Tl₃YS₃ [P2₁/m] | r2SCAN+rVV10 | average volume per atom: 28.4 Å3/atom
Sr7MgRu8F48 [P1] | r²SCAN | average volume per atom: 13.3 Å3/atom
LiCuTe [F-43m] | r2SCAN+rVV10 | average volume per atom: 18.6 Å3/atom
InGeTe₂ [R-3m] | r2SCAN+rVV10 | average volume per atom: 27.8 Å3/atom
V₃Mo₂O₁₂ [Pbcn] | r²SCAN | average volume per atom: 15.8 Å3/atom
Al₃₁S [P4mm], without spin polarization | r²SCAN | average volume per atom: 16.1 Å3/atom
PrInO3 [Pnma] | r2SCAN+rVV10 | average volume per atom: 13.7 Å3/atom
Zr₂TaFe₈Al [R3m] | r²SCAN | average volume per atom: 13.9 Å3/atom
La₃TlO [Pm-3m] | r2SCAN+rVV10 | average volume per atom: 25.9 Å3/atom
SrGa5 [P6/mmm] | r2SCAN+rVV10 | average volume per atom: 20.7 Å3/atom
Gd₂InGe₂ [P4/mbm] | r²SCAN | average volume per atom: 23.3 Å3/atom; vs measured: volume 22.78 Å³/atom (120 K, diffraction)
MgFe₂O(AsO₄)₂ [Pnma] | r2SCAN+U | average volume per atom: 12.4 Å3/atom
TiSn₃O₈ [Immm] | r²SCAN | average volume per atom: 11.7 Å3/atom
V₂B₃ [Cmcm] | r²SCAN | average volume per atom: 8.2 Å3/atom; vs measured: volume 8.41 Å³/atom (diffraction)
Y₅Sb₃ [P6₃/mcm] | r²SCAN | average volume per atom: 27.7 Å3/atom
SiS [Cmc2₁] | r2SCAN+D4 | average volume per atom: 22.3 Å3/atom